Formula	Space group	System	Functional	Volume [Å³ per atom]	observed
magnesium sulphide	R3m, no. 160	-	DFT (LDA)	21.9	MgS (Fm-3m): volume = 17.61 Å³/atom (diffraction)
PtMg₂SrGe	I4mm, no. 107	-	hybrid DFT (HSE06)	22.6	-
L12 Pt₃Cr	Pm-3m, no. 221	+1.5% biaxial strain parallel to (001)	DFT (LDA)	14.3	unstrained Pt3Cr (Pm-3m): volume = 14.52 Å³/atom (diffraction)
HgGaBr4	P-1	at 1.5 GPa	HSE06+D3(BJ)	28.0	-
AuPtSr₂	P4/mmm, no. 123	-	SCAN	25.7	-
half-Heusler GaPtTa	-	-2% uniaxial deformation along [110]	PET-OMAD-S (machine-learned potential)	17.8	-
HgP₂	I4₁22, no. 98	-	PET-MAD-S 1.6 (machine-learned potential)	23.0	-
CaH4O2BrCl	Cm	-	AM05	17.8	-
Na2SnGeCl6	R3	-	vdW-DF	29.5	-
Sr₄AsSe₂I	P2/m, no. 10	-	DFT (r2SCAN)	33.0	-
CdPtSn2O6	Cmmm	at 1.5 GPa	DFT (r2SCAN)	12.5	-
AcLaLi₄K₂As₄	C2/m, no. 12	+1% biaxial strain parallel to (001)	PET-OMat-S+D3(BJ) (machine-learned potential)	24.0	-